Simulation summary

According to PBEsol, ZrPd₂O₆ (No. 162) (-0.5% uniaxial strain along [1-100]) (remark: without LO-TO splitting) has a top zone-centre optical mode of 718 1/cm.

According to r2SCAN, Ga₂AlInAs₃Sb (No. 8) (+1% biaxial strain in the (100) plane) has a largest Al–ligand distance in the first coordination shell of 2.631 Å and a perpendicular strain ε⊥ along the (100) normal of -0.480 %.

According to LDA, NbNi (P4/mmm) has an E_f of -0.18 eV atom⁻¹. Experiment gives Nb6.5Ni6.5 (alloy, R-3m) a formation enthalpy of -293.8 kJ/mol (calorimetry).

According to PBEsol, MgZnSSe (No. 115) (+3% biaxial strain in the (001) plane, other dimensions held) has a min. optical phonon freq. at Γ (imag. as negative) of 56.35 1/cm, an average high-frequency dielectric constant of 5.560, a zero-frequency electronic refractive index (directional average) of 2.358 and a signed birefringence (nε − nω) of -0.053.

At the r2SCAN0 level, AgAuZnGeTe₄ (No. 82) shows a calculated Eg (direct) of 1.392 eV.

At the PBEsol level, GaAl₂P₃ (No. 36) shows an E_f of -0.52 eV atom⁻¹.

At the PET-MAD-S 1.6 (machine-learned potential) level, HfVCS (No. 187) shows a min. optical phonon freq. at Γ (imag. as negative) of 83.62 1/cm.

At the r2SCAN+SOC level, Sc₃GeTe₂ (No. 164) (on the lattice of Y3GeTe2) shows an average DOS within approximately ±0.2 eV of the Fermi level of 0.596 states/eV per atom.

According to HSE06, CaFeOSe (No. 4) has a net magnetic moment μ of 0.00 Bohr magnetons per atom.

According to r2SCAN, In2Ga2PSb3 (R3m) has a volume of 29.6 A^3/atom.

At the HSE06 level, AgCdVSO₃ (No. 1) (on the lattice of AgZnVSO3) shows a calculated band gap of 2.75 eV.

At the PBEsol+SOC level, Hf₃P₄ (No. 166) (remark: doubtful) shows an average DOS within approximately ±0.2 eV of the Fermi level of 0.458 states/eV per atom.